Calculated properties

monoclinic antimony trioxide in C2/m, treated as non-magnetic | r²SCAN+rVV10 | volume 20 Å³/atom [lab value: Sb2O3 (Fd-3m): volume = 17.34 Å³/atom (diffraction)]
SrCuScSe3 in Cmcm | r²SCAN+rVV10 | volume 22 Å³/atom
La2FeS4 in P21/m | HSE06+D3 | volume 22 Å³/atom
hexagonal Ni$_{13}$Ca$_{7}$ in P$\bar{6}$m2 | DFT (r2SCAN) | volume 16 Å³/atom